Benchmark for NaO4I (I41/a)

Density: lab: 4174 kg/m³, or 4.174 g/cm³ (tetragonal, 298 K); 4.17 g/cm³; 4.12 g/cm³ (tetragonal, single crystal) | calculated: DFT (LDA) 4.622 g/cm³
Highest zone-center phonon (calculated without LO-TO splitting): lab: 847.3 cm⁻¹ (powder, 293 K, Raman) | calculated: CHGNet 0.3.0 (machine-learned potential) 766.5 cm⁻¹; PW91 720.4 cm⁻¹; DFT (LDA) 824.9 cm⁻¹; DFT-r2SCAN 848.7 cm⁻¹
Volume: lab: 14.18 Å³/atom (diffraction) | calculated: DFT (LDA) 12.81 Å³/atom; DFT-r2SCAN 13.94 Å³/atom; PW91 15.1 Å³/atom; CHGNet 0.3.0 (machine-learned potential) 14.37 Å³/atom
Lattice constant a: lab: 5.331 Å (tetragonal); 5.33 Å (H0_4 type); 5.32 Å (scheelite type) | calculated: DFT (LDA) 5.202 Å
Lattice constant c: lab: 11.95 Å (H0_4 type); 11.93 Å (scheelite type) | calculated: DFT (LDA) 11.36 Å